Computed values

Calculations on Ba4ZnCd (space group Cmmm) (-3% biaxial strain in the (001) plane) with GGA-PBEsol yield a calculated energy gap of 0.00 eV.

Experiment gives MgBi2O6 (P42/mnm) a band gap of 1.8 eV (approximate, n-type conducting). Calculations on trirutile-type MgBi2O6 (+1% biaxial strain in the (001) plane, other dimensions held) with HSE yield a calculated energy gap of 1.11 eV.

With DFT-LDA, we obtain for Ni5Ag (space group P4/mmm, tetragonal) a calculated energy gap of 0.00 eV.

Experiment gives Si0.5Ge0.5 (alloy, amorphous) an optical gap of 1.45 eV (film, hydrogenated a-Si,Ge:H, about 50 at.% Ge, glow discharge, Tauc plot). Calculations on SiGe (space group C2/m) with SCAN yield a calculated energy gap of 0.74 eV.

With GGA-PBEsol, we obtain for Zr4AlSn (space group I422) a calculated energy gap of 0.00 eV.

With HSE, we obtain for Zr3MoSi2 (space group Cmmm, orthorhombic) a calculated energy gap of 0.00 eV.

With r2SCAN50, we obtain for CdMg4S2Se3 (space group R3m) a calculated energy gap of 5.71 eV.

With r2SCAN+SOC, we obtain for Ca4Cd2SbAsBi2 (space group Cm, monoclinic) (on the lattice of Ca4Zn2SbAsBi2) (remark: doubtful: the gap is so narrow that the bands may be crossed or inverted) a calculated energy gap of 0.11 eV.

Calculations on MnRuSn4 (space group I422, tetragonal) with HSE yield a calculated energy gap of 0.00 eV.

Calculations on Al4AsSbBi2 (space group P2/m, monoclinic) (at 0.5 GPa) with N12 yield a calculated energy gap of 0.00 eV.

Calculations on wolframite-type ZnWO4 (-1% uniaxial strain along [010]) with DD-RSH-CAM yield a calculated energy gap of 5.72 eV.

With HISS, we obtain for LaPdCuZn (space group R3m, rhombohedral) (-3.6% biaxial strain in the (11-20) plane) a calculated energy gap of 0.00 eV.

Calculations on AgCuAl2Te4 (space group I-4, tetragonal) with DFT-LDA yield a calculated energy gap of 0.92 eV.

With HISS, we obtain for NaAlSe2 (space group C2/c, monoclinic) (+0.8% biaxial strain in the (001) plane) a calculated energy gap of 4.07 eV.

With PBEsol+DMFT, we obtain for HfNb3CN3 (space group Pm-3m, cubic) a calculated energy gap of 0.00 eV.

Calculations on GaAlTe3 (space group Cmc2_1, orthorhombic) with r2SCAN+D4 yield a calculated energy gap of 1.09 eV.

With HSE12, we obtain for ordered Mg0.4Cd0.6S (space group I-4m2, tetragonal) (on the lattice of Mg2Cd3Se5) a calculated energy gap of 2.78 eV.

With HSE, we obtain for Al3B2NP4 (space group R3m, rhombohedral) a calculated energy gap of 0.75 eV.

Calculations on Ag2HgGeSSe3 (space group Cm) (-0.5% biaxial strain in the (001) plane) with HSE yield a calculated energy gap of 0.79 eV.

Calculations on CdZn3W4O16 (space group P2) (-1% biaxial strain in the (100) plane) with GGA-PBEsol yield a calculated energy gap of 2.90 eV.

Calculations on ordered Al0.25In0.75N (space group P-43m, cubic) with HSE yield a calculated energy gap of 1.55 eV.

With HSE, we obtain for La2CuAsS5 (space group Ima2, orthorhombic) a calculated energy gap of 2.36 eV.

With OFR2, we obtain for LiZrNO (space group Pmmn, orthorhombic) (on the lattice of LiTiNO) (remark: doubtful: a control may not isolate what it is meant to, or may not be quite as described) a calculated energy gap of 0.85 eV.

Experiment gives unstrained CaMoO4 (I41/a) a band gap of 4.76 eV (single crystal, optical absorption edge). With HSE, we obtain for scheelite-type CaMoO4 (space group I41/a) (+3% uniaxial strain along [110]) a calculated energy gap of 5.02 eV.

With r²SCAN, we obtain for TiP2O6F2 (space group P-3m1) (+1.5% biaxial strain in the (0001) plane) a calculated energy gap of 2.73 eV.

With PBEsol0+SOC, we obtain for ordered Cd0.5Zn0.5O (space group P-4m2, tetragonal) a calculated energy gap of 2.02 eV.

With MS0, we obtain for Ruddlesden-Popper K3Zn2F7 a calculated energy gap of 4.62 eV.

Calculations on Cr2ZnB (space group P6_3/mmc, hexagonal) with GGA-PBEsol yield a calculated energy gap of 0.00 eV.

Calculations on Ca2MgNP (space group P4/mmm, tetragonal) with N12-SX yield a calculated energy gap of 0.32 eV.

Calculations on InGa5BN7 (space group R3m, rhombohedral) with HSE yield a calculated energy gap of 1.86 eV.

With DSH, we obtain for Cu3TaS2Te2 (space group Cmm2) a calculated energy gap of 2.21 eV.

Calculations on NiC2N2SeS (space group Cm, monoclinic) with PBEsol+DMFT yield a calculated energy gap of 2.48 eV.